formula; space group; system; method; calculated E_gap [eV]; lab value
ordered Mg0.75Hg0.25Se; Pm-3m; -; r2SCAN+rVV10; 0.0; -
MgUHf22O24N16; Pm; -; r2SCANh; 2.7; -
Ti2Cd4N; P-3m1; -; DFT-r2SCAN; 0.0; -
NiPtPb3; P-3m1; ISPIN = 1; DFT-r2SCAN; 0.0; -
Cd3Al2Ge3O12 garnet; -; -; DFT-HSE06; 4.2; -
ordered In0.125Ga0.625Al0.25N; I-4m2; -; DFT-HSE06; 3.0; -
Zr2O3Te; P21/c; -; r2SCAN+rVV10; 0.9; -
ordered BaTe0.5S0.5; R-3m; -; DFT-HSE06; 2.3; -
MgCr2Pt8Cu; P4/mmm; -; DFT-HSE06; 0.0; -
LiGaSiO4; Imma; -; DFT-HSE06; 6.2; -
wurtzite-derived Zn2SbN3; Cmc2_1; -; HSEsol; 1.6; Zn2SbN3 (alloy, P63mc): band gap 1.55 eV (film, 4.25 K, near-band-edge photoluminescence)
Cs2Zn2O3; C2/m; -; DFT-HSE06; 2.8; -
TaMoTe3I; Pmna; -; r2SCAN+rVV10; 0.7; -
K2WO3; Immm; -; DFT-HSE06; 0.0; -
ordered Sr0.5Ca0.5O2; P2/c; -; DFT-r2SCAN; 3.7; -
Cs2HfTa3O9F3; P2_13; -; DFT-r2SCAN; 4.9; -
Ba15EuNi16O32; Pmm2; -; r2SCAN+U; 0.2; -
RaSiO3; C2/c; -; DFT-r2SCAN; 4.7; -
SrScAlO4; Pnma; -; DFT-HSE06; 5.1; -
In2BiP; I-42d; -; HSE06 with spin-orbit coupling; 0.1; -
KSr2CuO3; Pmma; -; DFT-r2SCAN; 2.7; -
GeSi38BC39As; P1; -; DFT-HSE06; 2.9; -
SiO2; P3_121; -; r2SCAN+rVV10; 6.6; band gap 9.0 eV (quartz, approximate)
KCa15Sb8; P4mm; -; DFT-HSE06; 0.0; -
WO3; P2_1/c; -; r2SCAN+U; 2.6; WO3 (phase not stated): band gap 2.6 eV (direct)
Ba12MoSn2SbP12; P1; -; DFT-HSE06; 0.6; -
Mg4Re25; I-43m; -; DFT-r2SCAN; 0.0; -
Ba2La2O5; P-3m1; -; DFT-HSE06; 4.0; -
PbSn7Te8; R3m; -; DFT-HSE06; 0.4; -
KMgHfF7; Cmcm; -; DFT-HSE06; 9.1; -
BiMg2ScO6; R3; -; DFT-HSE06; 3.3; -
Rb5Ba3WSb3O16; P1; -; DFT-HSE06; 4.8; -